Calculated properties

HSE06 hybrid DFT run on Ga7N3Sb4 (R3) finished: ρ = 6.194 g/cc, mean NN distance = 2.218 Å, lattice parameter a = 10.03 Å, c = 9.393 Å, mean nearest-neighbour (NN) distance of antimony for a coordination number of 4 = 2.621 Å
SCAN run on MgTe (F-43m), +4.5% shear strain between [001] and [110] finished: calculated bandgap = 2.9 eV; vs experiment: unstrained MgTe (F-43m): band gap 3.67 eV (2 K)
HSE06 hybrid DFT run on Sc3Ni2Zn (P4/mmm), (100)-plane biaxial strain: +1.2% finished: wavenumber of the lowest-lying optical phonon at the Brillouin zone centre (negative if imaginary) = 89.91 cm^-1
DFT (PBEsol) run on ordered Ta0.5Nb2.5In (I4/mmm) finished: mean atomic volume = 18 Å^3/atom